Simulation summary

r2SCAN+U predicts that CaVO3 (Pnma, no. 62) (remark: the magnetic order is undecided) has a largest atomic moment of 0.72 μB, a magnetisation of 0.17 T and a lead of parallel spins over the best other order of 0.0 meV per magnetic atom.
r2SCAN+U predicts that BiMnGaO5 (P-1, no. 2) (remark: the magnetic order is undecided) has a largest atomic moment of 2.63 μB and a magnetisation of 0.37 T.
r2SCAN gives V6O7 (Fm-3m, no. 225) a largest atomic moment of 0.87 μB, a magnetisation of 0.00 T, a size of the spin polarisation at Fermi level of 6 % and a lead of parallel spins over the best other order of -28.3 meV per magnetic atom.
r2SCAN gives Mn3FeTe4 (P-3m1, no. 164) a largest atomic moment of 4.36 μB and a magnetisation of 0.06 T.
r2SCAN predicts that Ni2MnS3 (R-3c, no. 167) has a largest atomic moment of 4.07 μB, a magnetisation of 0.00 T and a lead of parallel spins over the best other order of -76 meV per magnetic atom.
r2SCAN predicts that Zn3Ta2N3 (R-3m, no. 166) has a largest atomic moment of 0.08 μB, a magnetisation of 0.05 T, a size of the spin polarisation at Fermi level of 29 % and a lead of parallel spins over the best other order of 4 meV per magnetic atom.
r2SCAN+U gives GaCrF6 (R32, no. 155) a largest atomic moment of 2.41 μB, a magnetisation of 0.00 T and a lead of parallel spins over the best other order of -4 meV per magnetic atom.
In experiments on CuCl2 (C2/m), the ordered moment is 0.5 μB (for Cu, at 2 K, by neutron diffraction, on a powder). r2SCAN+rVV10 predicts that CuCl2 (Pnnm) has a largest atomic moment of 0.57 μB, a magnetisation of 0.00 T and a lead of parallel spins over the best other order of -3 meV per magnetic atom.
r2SCAN+U+rVV10 gives Cu(BF4)F (Pnma, no. 62) a largest atomic moment of 0.81 μB, a magnetisation of 0.00 T and a lead of parallel spins over the best other order of -19 meV per magnetic atom.
r2SCAN+U predicts that Fe3Ge2O8 (Cmce, no. 64) has a largest atomic moment of 3.99 μB, a magnetisation of 0.00 T and a lead of parallel spins over the best other order of -8 meV per magnetic atom.
r2SCAN gives Fe4RhAlSi4 (P4mm, no. 99) a largest atomic moment of 0.55 μB, a magnetisation of 0.00 T, a size of the spin polarisation at Fermi level of 0.00 % and a lead of parallel spins over the best other order of -4.6 meV per magnetic atom.
r2SCAN gives Mn3CoB4 (Amm2, no. 38) a largest atomic moment of 2.38 μB, a magnetisation of 1.32 T, a size of the spin polarisation at Fermi level of 5 % and a lead of parallel spins over the best other order of 17 meV per magnetic atom.